Simulation summary

rhombohedral AuBiS₂ (space group R3̄m) / r2SCAN meta-GGA (remark: without LO-TO splitting) / highest Γ-point phonon frequency 391 cm-1
trigonal Ga₆N₂PAs₃ (space group P3m1) / MACE-MPA-0 (machine-learned potential) (remark: without LO-TO splitting) / highest Γ-point phonon frequency 555 cm-1
orthorhombic yttrium tantalate (YTaO₄) (space group Cmc2₁) / MACE-MPA-0+D3(BJ) (machine-learned potential) (remark: without LO-TO splitting) / highest Γ-point phonon frequency 880 cm-1 [lab value: YTaO4 (C2/c): highest zone-centre phonon 825 cm⁻¹ (powder, Raman at room temperature)]
rock-salt PbTe (space group Fm-3m) / DFT (PBEsol) (remark: without LO-TO splitting) / highest Γ-point phonon frequency 44 cm-1 [lab value: highest zone-centre phonon 25.81 cm⁻¹ (rocksalt, single crystal, 100 K, inelastic neutron scattering)]
rhombohedral InGa₅B₂As₈ (space group R3m) / r2SCAN meta-GGA (remark: without LO-TO splitting) / highest Γ-point phonon frequency 625 cm-1
cubic ZnAgRhH₆ (space group F4̄3m) / DFT (PBEsol) (remark: without LO-TO splitting) / highest Γ-point phonon frequency 1964 cm-1
orthorhombic HfNb₅ (space group Cmmm) / HSE06 hybrid DFT (remark: without LO-TO splitting) / highest Γ-point phonon frequency 186 cm-1
rhombohedral ordered In₀.₅Ga₀.₅Se (space group R3̄m) / vdW-DF-C09 (remark: without LO-TO splitting) / highest Γ-point phonon frequency 159 cm-1
orthorhombic Cd₃Hg₃SeTe₅ (space group Pmm2) / Stillinger-Weber (force field) (remark: without LO-TO splitting) / highest Γ-point phonon frequency 225 cm-1
tetragonal MgZn₂O₃ (space group I4̄m2), P = 6 GPa / DFT (PBEsol) (remark: without LO-TO splitting) / highest Γ-point phonon frequency 606 cm-1
hexagonal NaIrTe₂ (space group P6₃/mmc), ε_biax = +0.75% in the (0001) plane / HSE06 hybrid DFT (remark: without LO-TO splitting) / highest Γ-point phonon frequency 187 cm-1
orthorhombic MgSiN2 (space group Pna21), -0.8% biaxial strain in the (001) plane / DFT (PBEsol) (remark: without LO-TO splitting) / highest Γ-point phonon frequency 951 cm-1 [lab value: unstrained MgSiN2 (wurtzite-derived orthorhombic, Pna21): highest zone-centre phonon 1026 cm⁻¹ (powder, Raman)]
tetragonal hafnium diphosphide (HfP₂) (space group P4/nmm) / SevenNet-l3i5 (machine-learned potential) (remark: without LO-TO splitting) / highest Γ-point phonon frequency 331 cm-1
triclinic Sc₂SnSi₃O₁₁ (space group P1), keeping the Al₂SnSi₃O₁₁ lattice / rVV10 (remark: without LO-TO splitting) / highest Γ-point phonon frequency 1049 cm-1
ZrHfZn (space group I4mm), on the lattice of ZrTiZn / DFT (PBEsol) (remark: without LO-TO splitting) / highest Γ-point phonon frequency 215 cm-1
tetragonal HfPd₂Ni (space group I4/mmm) / r2SCAN meta-GGA (remark: doubtful: differences from other cells or methods may come from unequal k-meshes, smearings or other settings; without LO-TO splitting) / highest Γ-point phonon frequency 205 cm-1
tetragonal ordered Mg₀.₈Cd₀.₂O (space group I4/m) / DFT (PBEsol) (remark: doubtful: two programs disagree under PBEsol; without LO-TO splitting) / highest Γ-point phonon frequency 574 cm-1
orthorhombic In₄GaPAs₄ (space group Imm2), -2.4% uniaxial deformation along [010], cell otherwise fixed / DFT (PBEsol) (remark: without LO-TO splitting) / highest Γ-point phonon frequency 320 cm-1
rocksalt indium phosphide (space group Fm3̄m) / PET-OMAD-S (machine-learned potential) (remark: without LO-TO splitting) / highest Γ-point phonon frequency 172 cm-1 [lab value: InP (zinc blende (B3), F-43m): highest zone-centre phonon 306.9 cm⁻¹ (confocal micro-Raman)]
orthorhombic HfNbTa₂Ge₂ (space group Cmcm), P = 2.5 GPa / r2SCAN meta-GGA (remark: without LO-TO splitting) / highest Γ-point phonon frequency 274 cm-1
cubic PtCu₂ (space group Fm3̄m), keeping the PtAl₂ lattice / HSE12s (remark: without LO-TO splitting) / highest Γ-point phonon frequency 167 cm-1
tetragonal Ir₂CdAl (space group P4/mmm) / r2SCAN meta-GGA (remark: without LO-TO splitting) / highest Γ-point phonon frequency 351 cm-1
CsCl-type iron monosilicide, ε_biax = -2% in the (110) plane / DFT (PBEsol) (remark: without LO-TO splitting) / highest Γ-point phonon frequency 390 cm-1 [lab value: unstrained FeSi (cubic B20, P213): highest zone-centre phonon 454 cm⁻¹ (single crystal, 4 K, far-infrared reflectivity)]
marcasite iron disulfide, ε_biax = +1.5% in the (001) plane / DFT (PBEsol) (remark: without LO-TO splitting) / highest Γ-point phonon frequency 462 cm-1 [lab value: unstrained FeS2 (Pnnm): highest zone-centre phonon 455 cm⁻¹ (Raman scattering)]